Computed values

| crystal | symmetry | system | method | remark | result | experimental value |
|---|---|---|---|---|---|---|
| AuInSb2 | P3m1, trigonal | - | LAK | - | volume 34.2 Å³ per atom | - |
| Zr2TiGeO8 | Cm | +2% biaxial strain in the (100) plane | PBEsol | - | strain energy per atom 6.264 meV/atom; average in-plane stress (tensile positive) 3.822 GPa | - |
| Al2CoNb | P4/mmm, tetragonal | - | PET-OMat-S (machine-learned potential) | - | Hill shear modulus 72.80 GPa; VRH-averaged elastic modulus E 189.0 GPa; C11 217.7 GPa; C12 123.0 GPa; C13 118.9 GPa; C33 248.1 GPa | - |
| CuLaS2 | P2_1/c, monoclinic | - | PBEsol | - | orientationally averaged effective hole mass (harmonic average) 0.452 m_0 | - |
| BiCdFSr | P4/nmm, tetragonal | - | PBEsol | - | heat of formation -1.69 eV/atom | - |
| Cu2O | Pn-3m | - | PBE | - | calculated Eg^dir 0.555 eV | band gap 2.17 eV (cubic, 298 K) |
| HfO5W | I4mm, tetragonal | - | PBEsol | - | volume 19.2 Å³ per atom | - |
| beta-Sb2Te3 | C2/m | - | LDA | - | volume 31.1 Å³ per atom | Sb2Te3 (R-3m): volume 31.24 Å³/atom (diffraction) |
| rutile O2Ti | P4_2/mnm, tetragonal | +3% uniaxial strain along [001], other dimensions held | PW91 | - | calculated electronic band gap 1.79 eV | unstrained O2Ti (rutile, P42/mnm): band gap 3.0 eV (bulk) |
| CoSi | Pmmn, orthorhombic | - | PBE | - | density of electronic states g(E) within roughly 0.2 eV on either side of the Fermi level 0.604 states/eV per atom; average vF 2.851 10⁵ m/s; spin polarization around the Fermi energy 5.03 %; largest local magnetic moment (spin contribution) 0.446 Bohr magnetons | - |
| Fe3N4 | Fd-3m, cubic | - | AM05+U | - | density of electronic states g(E) within roughly 0.4 eV on either side of the Fermi level 0.404 states/eV per atom; spin polarization around the Fermi energy 51.05 %; largest local magnetic moment (spin contribution) 3.665 Bohr magnetons | - |
| AlInO3 | R3m, rhombohedral | on the lattice of GaAlO3 | SevenNet-0 (machine-learned potential) | - | compression modulus 306 GPa | - |
| cotunnite-type BaH2 | - | - | HSE06@PBE | - | calculated Eg^dir 4.439 eV | - |
| zinc-blende AsIn | F-43m, cubic | - | PBE | - | lattice parameter a 6.173 angstrom; mass density 5.357 g/cm3; mean NN distance 2.673 angstrom; min. As–1NN distance 2.673 angstrom; maximum first-shell As–neighbour separation r_max 2.673 angstrom | a = 6.058 Å (cubic), density 5.66 g/cm³ (300 K) |
| willemite-II Si3N4 | I-43d | at 5 GPa | PBE | without LO-TO splitting | highest phonon wavenumber at q = 0 (without LO–TO splitting) 929 cm-1 | Si3N4 (beta, P63/m) at ambient pressure: highest zone-centre phonon 1045 cm⁻¹ (ceramic, 300 K, micro-Raman) |
| NNbTa | Cm, monoclinic | +1.6% uniaxial strain along [100] | LAK | - | density of electronic states g(E) within roughly 0.2 eV on either side of the Fermi level 0.333 states/eV per atom | - |
| Mn3RhN | Pm-3m | at 6 GPa | r²SCAN | - | minimum optical phonon frequency ω_min at the Γ point (imaginary modes negative) -172.9 cm-1 | - |
| FeLa2O6Ti | Amm2, orthorhombic | - | r²SCAN | - | orientationally averaged effective hole mass (harmonic average) 4.102 m_0; largest local magnetic moment (spin contribution) 3.590 Bohr magnetons | - |
| rutile O2V | P4_2/mnm, tetragonal | -3.6% uniaxial strain along [001] | PBE | - | total magnetic moment per atom 0.32 μ_B/atom | - |
| GeNiPt3Si3 | Pm, monoclinic | at 7.5 GPa | LDA+SOC | - | density of electronic states g(E) within roughly 0.2 eV on either side of the Fermi level 0.271 states/eV per atom | - |
| B7N8Sc | Cm, monoclinic | - | PBE+D3(BJ) | doubtful | orientationally averaged effective hole mass (harmonic average) 1.638 m_0 | - |
| N5Sc4Y | Immm, orthorhombic | +3% biaxial strain in the (001) plane | PBE | - | lattice parameter a 3.340 angstrom; b-axis lattice constant 4.750 angstrom; c lattice constant 16.05 angstrom; mass density 4.417 g/cm3; mean NN distance 2.288 angstrom; min. N–1NN distance 2.263 angstrom | - |
| GePb3Sn3 | Cm, monoclinic | - | PET-OMAD-S (machine-learned potential) | without LO-TO splitting | highest phonon wavenumber at q = 0 (without LO–TO splitting) 191 cm-1 | - |
| MoS2Se2W | P-6m2, hexagonal | -0.75% biaxial strain in the (0001) plane | PBE+D3(BJ) | - | lattice parameter a 3.187 angstrom; c lattice constant 12.49 angstrom; mass density 7.588 g/cm3; mean NN distance 2.463 angstrom; min. Mo–1NN distance 2.511 angstrom; maximum first-shell Mo–neighbour separation r_max 2.511 angstrom | - |
| tetragonal BaO3Ti | P4mm, tetragonal | at 8 GPa | PBEsol | without LO-TO splitting | highest phonon wavenumber at q = 0 (without LO–TO splitting) 503 cm-1 | BaO3Ti (P4mm) at ambient pressure: highest zone-centre phonon 515 cm⁻¹ (single crystal, Raman) |
| Cl4K2Pd | P4/mmm, tetragonal | -0.75% biaxial strain in the (001) plane | PET-OMAD-S+D3(BJ) (machine-learned potential) | without LO-TO splitting | highest phonon wavenumber at q = 0 (without LO–TO splitting) 338 cm-1 | unstrained Cl4K2Pd (P4/mmm): highest zone-centre phonon 336 cm⁻¹ (vibrational spectroscopy) |
| MoS5Zr | Pm, monoclinic | - | LDA | doubtful: the cell's symmetry or starting geometry may have kept it from a lower structure | density of electronic states g(E) within roughly 0.2 eV on either side of the Fermi level 0.446 states/eV per atom | - |
| C6Si5Sn | P31m, trigonal | - | RPBE | - | calculated Eg^dir 2.529 eV | - |
| PdPt5GeSi5 | Pm | - | PBE | - | mass density 11.90 g/cm3; mean NN distance 2.464 angstrom; lattice parameter a 6.087 angstrom; b-axis lattice constant 3.479 angstrom; c lattice constant 8.536 angstrom; interaxial angle β in the conventional cell 91.31 deg | - |
| zinc-blende AlP | F-43m, cubic | +2% biaxial strain in the (001) plane | PBEsol | - | volume 20.8 Å³ per atom | - |
| N2SeTh2 | I4/mmm, tetragonal | - | LDA | without LO-TO splitting | highest phonon wavenumber at q = 0 (without LO–TO splitting) 580 cm-1 | - |
| ReSSe | P6_3mc, hexagonal | - | PBE+D3(BJ) | - | density of electronic states g(E) within roughly 0.2 eV on either side of the Fermi level 0.714 states/eV per atom | - |